Computed values

Within r2SCAN, Sr3Tl5 [Cmcm] is found to have a volumetric mass density of 8.24 g/cm³, an E_hull (compound itself excluded from the hull) of 22 meV/atom, an E_coh per atom of 2.42 eV per atom and an electronic DOS g(EF) of 0.50 per eV per atom.

CaB2C2 [Pbcn] was studied in r2SCAN, where its formation energy from the elements equals -0.38 eV per atom.

Within an optimally tuned hybrid (PBE-based), Sc3Ga5O12 [Pc] is found to have a tuned fraction of short-range exact exchange of 27.3 % and a ⟨r²⟩ − ⟨r⟩² of the Wannier function used for tuning of 1.01 Å².

Mg2Hg2Al [I4mm] was studied in r2SCAN, where its α_sol (flat surface) equals 15 %, its plasmonic FOM (−Re ε/Im ε) at 350 nm equals 2.92, its reflectance (350 nm) equals 84 %, its visible light transmittance of a film 10 nm thick equals 13 %, its polarization-dependent reflectance difference (350 nm) equals 0 points and its plasma frequency anisotropy ωp,mid/ωp,max along the principal axes equals 1.

In experiments on ZnGeP2 (I-42d), the smallest direct gap is 2.34 eV (300 K, reflectance spectra). Within r2SCAN, chalcopyrite zinc germanium phosphide is found to have a calculated Eg (direct) of 1.63 eV.

LiAgMgI4 [I-4] was studied in r²SCAN+rVV10, where its volume equals 35.6 Å^3/atom.

Within HSE06, ZrICl [P-6m2] is found to have a calculated energy gap of 0.78 eV.

Within r2SCAN, cubic lutetium trihydride is found to have a magnetic moment per atom of 0.00 μB/atom.

Within rev-vdW-DF2, Li4H3 [P-3m1] is found to have a formation energy from the elements of -0.35 eV per atom.

Li2TiZn3 [P4/mmm] was studied in isotropic Eliashberg theory in PBEsol, where its superconducting transition temperature from isotropic Eliashberg theory equals 0.5 K.

LiMgIrAl [F-43m] was studied in phonons alone in r²SCAN, at 300 K, where its mean free path of conduction electrons at 300 K with the r2SCAN meta-GGA equals 10.8 nm.

As measured, PrCoO3 (perovskite, Pnma) has a density of 7.575 g/cm³ (from unit-cell volume). orthorhombic perovskite praseodymium cobaltite (no spin) was studied in r2SCAN, where its volumetric mass density equals 7.56 g/cm³.

Within r²SCAN+rVV10, Ba2MnCd3As4 [P21/m] is found to have a magnetic moment per atom of 0.00 μB/atom.

ScB2C [R-3m] was studied in LDA, where its TDDFT absorption depth at 30.4 nm equals 8.2 nm, its TDDFT absorption depth at 58.4 nm equals 9.8 nm, its TDDFT reflectance at 30.4 nm equals 4.04 % and its TDDFT reflectance at 58.4 nm equals 15.5 %.

CaMoB4 [P6/mmm] was studied in phonons alone in r²SCAN, at 300 K, where its mean free path of conduction electrons at 300 K with the r2SCAN meta-GGA equals 11.4 nm.

ordered Hf0.5Ti0.5O2 [Pnc2] was studied in r2SCAN, where its volume equals 11.3 Å^3/atom.

Within r2SCAN, Th3Al2C4 [P2/m] is found to have a formation energy from the elements of -0.37 eV per atom.

In the lab, NbON (P21/c) shows a volume of 10.65 Å³/atom (diffraction). niobium oxynitride [Pca21] was studied in optB86b-vdW, where its volume equals 10.4 Å^3/atom.

Within r2SCAN, YSBr [Pnma] is found to have a high-frequency dielectric constant ε∞ of 5.01, a lowest optical phonon frequency at Γ of 67 1/cm, an ω_max(Γ) with LO–TO splitting of 313 1/cm and a mean infrared-active phonon frequency of 154 1/cm.

Measurements on Be (Im-3m) find a density of 1.806 g/cm³ (bcc, 1523 K). Measurements on Be (P63/mmc) find a cohesive energy of 75 kcal/mol (298 K). Within r2SCAN, beryllium [Im-3m] is found to have a volumetric mass density of 1.92 g/cm³, an E_hull (compound itself excluded from the hull) of 99 meV/atom, an E_coh per atom of 3.70 eV per atom and an electronic DOS g(EF) of 0.11 per eV per atom.

Within r2SCAN, rubidium hexafluorobromate [R-3] is found to have a calculated energy gap of 4.28 eV.

Within HSE06, calcium pyroniobate [Cc] (remark: without LO-TO splitting) is found to have a highest phonon wavenumber at q = 0 (without LO–TO splitting) of 903 1/cm.

Within r2SCAN, CaHf2SeS3 [Pm] is found to have a lowest principal plasma energy of 1.79 eV, an α_sol (flat surface) of 57 %, a plasmonic FOM (−Re ε/Im ε) at 633 nm of 0.00, a reflectance (633 nm) of 12 %, a visible light transmittance of a film 10 nm thick of 77 % and a polarization-dependent reflectance difference (633 nm) of 26 points.

barium squarate [P4/mcc] was studied in r2SCAN, where its formation energy from the elements equals -1.21 eV per atom.